Calculated properties

Compound  Symmetry  Case  Theory  Remark  Volume per atom [Å³/atom]  observed
NiTa2O6  Cmmm  -  MACE-MPA-0 (machine-learned potential)  not the ground state  12  NiTa2O6 (P42/mnm): volume 11.33 Å³/atom (diffraction)
InGeP  #156  -1.5% biaxial strain in the (0001) plane  PBEsol+D3(BJ)  -  23  -
ScB4P5  #82  -  DFT-PBEsol  -  14  -
RuAl2  #70  +2% biaxial strain in the (001) plane  DFT (r2SCAN)  -  14  -
NaP3O8  C2/m  -  SCAN+rVV10  -  11  -
Mg2AgAlSe4  #121  -  MACE-MPA-0+D3(BJ) (machine-learned potential)  -  25  -
B20 PtAl  #198  -  EAM (force field)  -  15  -
HfZrSn2S8  #12  +2.4% biaxial strain in the (001) plane  DFT (r2SCAN)  -  25  -